Benchmark for antiperovskite Pr3InN

Volume. Calculations give 26.42 Å³/atom with PBE, 25.92 Å³/atom with r²SCAN+rVV10 and 26.23 Å³/atom with r²SCAN. Measurements give 25.14 Å³/atom (diffraction).